Simulation summary

## hcp Ru (P63/mmc)
GFN1-xTB (tight binding) results
elastic constant C44: 131.1 GPa
Poisson's ratio (Hill average): 0.224
longitudinal speed of sound in a polycrystal: 5.860 km/s
transverse speed of sound in a polycrystal: 3.494 km/s
elastic Debye temperature: 477.0 K
measured: C44 = 181 GPa, Poisson's ratio = 0.25 (hcp, 298 K, annealed), longitudinal speed of sound = 6.75 km/s (single crystal), transverse speed of sound = 3740 m/s (hcp), Debye temperature = 580 K (A3)

## MnCoPd (P3m1)
SevenNet-0 (machine-learned potential) results
elastic constant C44: 72.89 GPa
Poisson's ratio (Hill average): 0.348
longitudinal speed of sound in a polycrystal: 6.318 km/s
transverse speed of sound in a polycrystal: 3.051 km/s
elastic Debye temperature: 443.8 K

## tetragonal Ge<sub>3</sub>Si<sub>2</sub>C (I-4m2)
PBE results
elastic constant C44: 77.61 GPa
Poisson's ratio (Hill average): 0.209
Vickers hardness (empirical estimate): 9.864 GPa
longitudinal speed of sound in a polycrystal: 6.459 km/s
transverse speed of sound in a polycrystal: 3.919 km/s
elastic Debye temperature: 486.5 K

## TiRuNiGa (P4mm)
PET-OMat-S (machine-learned potential) results
elastic constant C44: 69.36 GPa
Poisson's ratio (Hill average): 0.308
longitudinal speed of sound in a polycrystal: 5.760 km/s
transverse speed of sound in a polycrystal: 3.036 km/s
elastic Debye temperature: 422.6 K

## face-centered cubic Ag
PBE results
elastic constant C44: 41.24 GPa
Poisson's ratio (Hill average): 0.364
longitudinal speed of sound in a polycrystal: 3.567 km/s
transverse speed of sound in a polycrystal: 1.647 km/s
elastic Debye temperature: 211.4 K
measured: C44 = 46.12 GPa (300 K, adiabatic), Poisson's ratio = 0.367 (293 K, isotropic aggregate), longitudinal speed of sound = 3640 m/s (fcc, 293 K), transverse speed of sound = 1.61 km/s (polycrystal, 295 K), Debye temperature = 225 K (compiled low-temperature limit)

## rhombohedral Y<sub>2</sub>ScAlN<sub>4</sub> (R-3m)
LDA results
elastic constant C44: 127.9 GPa

## trigonal Rb<sub>2</sub>TiF<sub>6</sub> (P-3m1)
PET-MAD-S 1.6 (machine-learned potential) results
elastic constant C44: 14.56 GPa
Poisson's ratio (Hill average): 0.267
longitudinal speed of sound in a polycrystal: 3.753 km/s
transverse speed of sound in a polycrystal: 2.118 km/s
elastic Debye temperature: 278.8 K

## wurtzite InAs (P63mc)
GFN1-xTB (tight binding) results
elastic constant C44: 11.23 GPa
Poisson's ratio (Hill average): 0.373
Vickers hardness (empirical estimate): 2.213 GPa
longitudinal speed of sound in a polycrystal: 3.599 km/s
transverse speed of sound in a polycrystal: 1.617 km/s
elastic Debye temperature: 178.6 K
measured: InAs (F-43m): Poisson's ratio = 0.28 (polycrystal), Knoop hardness = 4.22 GPa, longitudinal speed of sound = 4.28 km/s, transverse speed of sound = 2.35 km/s; InAs (zincblende, F-43m): Debye temperature = 251 K (calorimetric, low-temperature limit)

## fcc Cu
PBE results
elastic constant C44: 79.69 GPa
Poisson's ratio (Hill average): 0.338
longitudinal speed of sound in a polycrystal: 4.884 km/s
transverse speed of sound in a polycrystal: 2.414 km/s
elastic Debye temperature: 353.0 K
measured: C44 = 75.4 GPa (cubic, single crystal, 298 K), Poisson's ratio = 0.35 (fcc), longitudinal speed of sound = 5.01 km/s (298 K), transverse speed of sound = 2.27 km/s (approximate), Debye temperature = 345 K (calorimetric)

## TaNbN2 (P3m1)
PET-OMAD-S (machine-learned potential) results
elastic constant C44: 42.73 GPa

## trigonal PbSi<sub>4</sub>C<sub>5</sub> (P3m1)
PET-OMat-S (machine-learned potential) results
elastic constant C44: 102.6 GPa
Poisson's ratio (Hill average): 0.195
longitudinal speed of sound in a polycrystal: 8.028 km/s
transverse speed of sound in a polycrystal: 4.940 km/s
elastic Debye temperature: 710.0 K

## trigonal GaSc<sub>5</sub>N<sub>6</sub> (P-3m1)
MACE-MPA-0 (machine-learned potential) results
elastic constant C44: 121.0 GPa

## trigonal TaWCrP<sub>3</sub> (P3m1)
MACE-MPA-0 (machine-learned potential) results
elastic constant C44: 146.6 GPa

## trigonal Al<sub>6</sub>P<sub>5</sub>As (P3m1)
PET-OMAD-S (machine-learned potential) results
elastic constant C44: 36.87 GPa

## B2 GaRu
PBEsol results
elastic constant C44: 124.1 GPa
Poisson's ratio (Hill average): 0.306
longitudinal speed of sound in a polycrystal: 5.900 km/s
transverse speed of sound in a polycrystal: 3.119 km/s
elastic Debye temperature: 436.9 K

## LaTiO2S (P4/mmm)
MACE-MPA-0 (machine-learned potential) results
elastic constant C44: 26.18 GPa
Poisson's ratio (Hill average): 0.342
longitudinal speed of sound in a polycrystal: 6.338 km/s
transverse speed of sound in a polycrystal: 3.107 km/s
elastic Debye temperature: 419.9 K

## tetragonal Ba<sub>2</sub>TiO<sub>4</sub> (I4/mmm)
MACE-MPA-0 (machine-learned potential) results
elastic constant C44: 44.88 GPa

## SnGeO4 (P-421m)
SevenNet-l3i5 (machine-learned potential) results
elastic constant C44: 100.3 GPa
Poisson's ratio (Hill average): 0.269
longitudinal speed of sound in a polycrystal: 7.087 km/s
transverse speed of sound in a polycrystal: 3.984 km/s
elastic Debye temperature: 590.7 K

## Ge3SSe2 (P-3m1)
MACE-MPA-0 (machine-learned potential) results
elastic constant C44: 53.01 GPa

## tetragonal Ba<sub>2</sub>InTaO<sub>6</sub> (P4/mmm)
MACE-MPA-0 (machine-learned potential) results
elastic constant C44: 72.28 GPa
Poisson's ratio (Hill average): 0.255
longitudinal speed of sound in a polycrystal: 5.711 km/s
transverse speed of sound in a polycrystal: 3.276 km/s
elastic Debye temperature: 439.9 K

## tetragonal La<sub>2</sub>MnTi<sub>3</sub>O<sub>10</sub> (I-4m2)
SevenNet-0 (machine-learned potential) results
elastic constant C44: 52.29 GPa
Poisson's ratio (Hill average): 0.311
longitudinal speed of sound in a polycrystal: 6.366 km/s
transverse speed of sound in a polycrystal: 3.337 km/s
elastic Debye temperature: 473.3 K

## rhombohedral In<sub>4</sub>NP<sub>2</sub>As (R3m)
GFN1-xTB (tight binding) results
elastic constant C44: 8.87 GPa

## trigonal Te (P3<sub>1</sub>21)
LDA results
elastic constant C44: 49.26 GPa
Poisson's ratio (Hill average): 0.271
longitudinal speed of sound in a polycrystal: 3.380 km/s
transverse speed of sound in a polycrystal: 1.894 km/s
elastic Debye temperature: 198.2 K
measured: C44 = 32.7 GPa (trigonal, single crystal, 298 K), Poisson's ratio = 0.33 (hexagonal), longitudinal speed of sound = 2610 m/s (hexagonal, 293 K), transverse speed of sound = 1.41 km/s (polycrystal, 98% dense, ultrasonic pulse-echo), Debye temperature = 152 K (compiled low-temperature limit)

## rhombohedral MgZnHf<sub>2</sub>O<sub>6</sub> (R3)
SevenNet-0 (machine-learned potential) results
elastic constant C44: 47.47 GPa
Poisson's ratio (Hill average): 0.337
longitudinal speed of sound in a polycrystal: 5.433 km/s
transverse speed of sound in a polycrystal: 2.694 km/s
elastic Debye temperature: 395.6 K